First-principles data

With DFT-PBEsol, we obtain for InLiO (No. 123) (remark: without LO-TO splitting) a highest optical phonon frequency at Γ of 368 cm^-1.

With DFT (LDA), we obtain for α-scandium (remark: without LO-TO splitting) a highest optical phonon frequency at Γ of 241 cm^-1. When it is measured, the highest zone-centre phonon is 230.5 cm⁻¹ (inelastic neutron scattering).

With PET-MAD-S 1.6+D3(BJ) (machine-learned potential), we obtain for Al6P4SbAs (No. 6) (remark: without LO-TO splitting) a highest optical phonon frequency at Γ of 440 cm^-1.

With MACE-MPA-0 (machine-learned potential), we obtain for Zr3Si3N8 (P-6) (remark: without LO-TO splitting) a highest optical phonon frequency at Γ of 766 cm^-1.

Calculations on Rh3Pd2Ni2 (No. 160) with MACE-MPA-0 (machine-learned potential) (remark: without LO-TO splitting) yield a highest optical phonon frequency at Γ of 240 cm^-1.

With PET-OMat-S (machine-learned potential), we obtain for ZrWHf2N4 (No. 164) (remark: without LO-TO splitting) a highest optical phonon frequency at Γ of 479 cm^-1.

With PET-OMat-S (machine-learned potential), we obtain for ordered Ta0.5Nb0.5P (No. 44) (remark: without LO-TO splitting) a highest optical phonon frequency at Γ of 387 cm^-1.

Calculations on h-BN (P63/mmc) with DFT (LDA) (remark: without LO-TO splitting) yield a highest optical phonon frequency at Γ of 1396 cm^-1. When BN (P63/mmc) is measured, the highest zone-centre phonon is 1370 cm⁻¹ (hexagonal, Lorentz oscillator parameters from literature infrared data).

Calculations on CuPt-ordered In0.5Ga0.5P (+1% equibiaxial strain in (0001)) with PET-OMAD-S (machine-learned potential) (remark: without LO-TO splitting) yield a highest optical phonon frequency at Γ of 341 cm^-1. In experiments on unstrained In0.5Ga0.5P (alloy, F-43m), the highest zone-centre phonon is 372 cm⁻¹ (infrared transmission).

Calculations on Ca2TiSnO6 (No. 25) with DFT-PBE (remark: without LO-TO splitting) yield a highest optical phonon frequency at Γ of 757 cm^-1.

Calculations on MgPbO2 (No. 99) with SevenNet-0+D3(BJ) (machine-learned potential) (remark: without LO-TO splitting) yield a highest optical phonon frequency at Γ of 542 cm^-1.

Calculations on Ca3Al (Fm-3m) with DFT-PBEsol (remark: without LO-TO splitting) yield a highest optical phonon frequency at Γ of 200 cm^-1.

With PET-OMAD-S+D3(BJ) (machine-learned potential), we obtain for layered hexagonal scandium mononitride (remark: without LO-TO splitting) a highest optical phonon frequency at Γ of 527 cm^-1. In the lab, ScN (Fm-3m) shows a highest zone-centre phonon of 340.7 cm⁻¹ (film, spectroscopic ellipsometry).

Calculations on TiAl2 (Cmmm) (+2.4% uniaxial strain along [100]) with MEAM (force field) (remark: without LO-TO splitting) yield a highest optical phonon frequency at Γ of 371 cm^-1.

Calculations on ordered Sn0.25Si0.75O2 (No. 65) (uniaxially strained by +2.4% along [100], zero transverse strain) with DFT-PBEsol (remark: without LO-TO splitting) yield a highest optical phonon frequency at Γ of 889 cm^-1.

Calculations on MoSi2-type AlAu2 (No. 139) (constrained to the MnAu2 lattice) with PET-OMat-S (machine-learned potential) (remark: without LO-TO splitting) yield a highest optical phonon frequency at Γ of 169 cm^-1.

With SevenNet-0 (machine-learned potential), we obtain for chalcopyrite copper gallium selenide (pressurized to 2 GPa) (remark: without LO-TO splitting) a highest optical phonon frequency at Γ of 229 cm^-1. Experiment gives CuGaSe2 (I-42d) at ambient pressure a highest zone-centre phonon of 257 cm⁻¹ (polarised infrared reflectivity).

Calculations on Ge4S5Se3 (Cm) with SevenNet-0 (machine-learned potential) (remark: without LO-TO splitting) yield a highest optical phonon frequency at Γ of 318 cm^-1.

With MACE-MPA-0 (machine-learned potential), we obtain for Li4SiCO6 (No. 5) (remark: without LO-TO splitting) a highest optical phonon frequency at Γ of 1352 cm^-1.

With PET-OMat-S (machine-learned potential), we obtain for Mg4GeBr4 (No. 215) (remark: without LO-TO splitting) a highest optical phonon frequency at Γ of 253 cm^-1.

With PET-OMAD-S (machine-learned potential), we obtain for Ni3Sb (No. 194) (+0.5% equibiaxial strain in (0001)) (remark: without LO-TO splitting) a highest optical phonon frequency at Γ of 269 cm^-1.

Calculations on Cd2ZnSe3 (No. 119) with PBE+D3(BJ) (remark: without LO-TO splitting) yield a highest optical phonon frequency at Γ of 209 cm^-1.

With rev-vdW-DF2, we obtain for ordered HgS0.5Se0.5 (No. 38) (remark: without LO-TO splitting) a highest optical phonon frequency at Γ of 197 cm^-1.

Calculations on YIr2Si2 (No. 139) (pressurized to 9 GPa) with DFT-PBE (remark: without LO-TO splitting) yield a highest optical phonon frequency at Γ of 531 cm^-1.